LDA run on orthorhombic germanium monosulfide, ultrathin sheet, 2 layers finished: E_vac − E_CBM = 3.62 eV [lab value: GeS (Pnma): electron affinity = 4.11 eV (photoemission ionisation energy minus band gap)]